First-principles data

Task: estimate the Stillinger-Weber (force field) result for ordered HgSe₀.₄Te₀.₆ [#160] (ε_biax = +3% in the (001) plane).
Answer: volume 32.4 A^3/atom

Q: What does PBEsol give for ordered Hf₀.₅Zr₀.₅O₂ [#65] (under uniaxial strain of +3% in the [100] direction)?
A: The volume is 12.8 A^3/atom.

Q: What does r²SCAN give for calcite-type aluminium orthoborate?
A: The volume is 7.9 A^3/atom.
Experiment gives it a volume of 7.91 Å³/atom (diffraction).

Q: What does PBEsol give for c-elemental silicon?
A: The volume is 20.3 A^3/atom.
In experiments on it, the volume is 20.02 Å³/atom (298 K, diffraction).

Q: What does PBEsol give for 211 MAX phase Zr₂AlC?
A: The volume is 17.0 A^3/atom.

Task: estimate the LDA result for HgF2 [P42/mnm] (remark: doubtful: it relaxed to a cell whose proportions differ from the given one's by over 8%).
Answer: volume 15.8 A^3/atom
Experimentally, HgF2 (Fm-3m) has a volume of 14.17 Å³/atom (diffraction).

Task: estimate the LDA result for Li3SrInTe4 [P-43m].
Answer: volume 31.8 A^3/atom

Task: estimate the r2SCAN+rVV10 result for Bi3 Ge1 Sc1 Se7 [#156].
Answer: volume 26.9 A^3/atom

Task: estimate the r²SCAN result for GST-124 [#119] (2 GPa).
Answer: volume 30.5 A^3/atom

Task: estimate the PBE result for B2 TiAu [#221].
Answer: volume 17.6 A^3/atom
In experiments on it, the volume is 17.23 Å³/atom (diffraction).

Q: What does GFN1-xTB (tight binding) give for ordered Ge₀.₁Si₀.₉ [#8]?
A: The volume is 22.2 A^3/atom.

Q: What does MACE-MPA-0 (machine-learned potential) give for copper dialuminide [#139] (ε_biax = -1.2% in the (001) plane)?
A: The volume is 14.4 A^3/atom.
Experimentally, unstrained CuAl2 (I4/mcm) has a volume of 14.96 Å³/atom (diffraction).

Task: estimate the r2SCAN+rVV10 result for Nb2O5 [Pmmn] (+2% uniaxial strain along [001]).
Answer: volume 14.1 A^3/atom
When unstrained Nb2O5 (C2/c) is measured, the volume is 11.91 Å³/atom (diffraction).

Task: estimate the MACE-MPA-0 (machine-learned potential) result for Mo5 N6 Ta1 [#12].
Answer: volume 10.2 A^3/atom

Task: estimate the PBEsol result for Mn5 Si3 [#193] (ε_biax = +3% in the (0001) plane).
Answer: volume 11.3 A^3/atom
As measured, unstrained Mn5 Si3 (P63/mcm) has a volume of 12.38 Å³/atom (diffraction).

Task: estimate the PET-OMat-S (machine-learned potential) result for gamma-TiCu [#129] (ε_biax = +1% in the (100) plane).
Answer: volume 14.5 A^3/atom
Measurements on unstrained TiCu (P4/nmm) find a volume of 14.22 Å³/atom (diffraction).